Experimentally, Fe3B (tetragonal, I-4) has a density of 7.3 g/cm³.
Task: estimate the r²SCAN result for orthorhombic Fe3B (triiron boride) in Cmcm.
Answer: crystallographic density D_x 7.47 g/cm^3, decomposition energy (negative if stable) 14 meV/atom, E_coh per atom 5.21 eV per atom and density of states at the Fermi level 0.37 per eV per atom

Task: estimate the r²SCAN result for Bi3AsS3 in R3m.
Answer: crystallographic density D_x 6.82 g/cm^3, decomposition energy (negative if stable) 38 meV/atom, E_coh per atom 2.93 eV per atom and density of states at the Fermi level 0.03 per eV per atom

Task: estimate the HSE06 with independent particles, at long wavelengths result for rhombohedral Nb3TiO6 in R-3 (wavelength: 589).
Answer: n(0) (HSE06, IPA) 2.875 and static birefringence Δn (HSE06, IPA) 0.126

Task: estimate the r²SCAN result for In3AlO6 in Ia-3.
Answer: V/N 12 Å³ per atom

Q: What does r²SCAN give for hexagonal AlAuTi in P63/mmc?
A: The V/N is 16 Å³ per atom.

Task: estimate the Meep, on r2SCAN with the gap of HSE06 result for cubic FeAl2O4 (iron aluminate) in Fd-3m.
Answer: extinction ratio of the wire-grid polariser at a wavelength of 365 nm 0.0 dB and wire-grid polarizer transmittance at 365 nm 96 %

Q: What does r²SCAN give for tetragonal MgY2Si2 in P4/mbm?
A: The phonon-limited resistivity at 300 K along the most conductive direction (r2SCAN, with any spin-orbit correction) is 24.14 uOhm cm.

Measurements on Fe2Sr2O5 (Ima2) find a highest zone-centre phonon of 660 cm⁻¹ (Raman).
Q: What does r2SCAN+U give for orthorhombic Fe2Sr2O5 in Ima2 (remark: without LO-TO splitting)?
A: The highest phonon wavenumber at q = 0 (without LO–TO splitting) is 695 cm^-1.